compound; symmetry; system; method; remark; average volume per atom [A^3/atom]; experimental value
SrFeRhAs2; F222, orthorhombic; F222-ordered; PBEsol; doubtful: it relaxed to a cell whose proportions differ from the given one's by over 8%; 18.4; -
HgTlN3O6; R3; -; HSE06; -; 15.3; -
Bi2InS4I; C2/m, monoclinic; (001) biaxial strain, ε = +3%; PBEsol; -; 27.8; -
Sc2Mn2Ga2C; C2/m, monoclinic; -; MACE-MPA-0 (machine-learned potential); -; 14.7; -
CoCuAl2; Cmme, orthorhombic; -; HSEsol+SOC; -; 11.9; -
rhombohedral Sb2Te3; R-3m; -; HSE06+D3; -; 32.1; volume = 31.24 Å³/atom (diffraction)
TaW4ZrN6; P-6m2, hexagonal; -; PBEsol; -; 10.5; -
Nb3PbC; Cmcm, orthorhombic; -; PET-MAD-S 1.6 (machine-learned potential); -; 17.0; -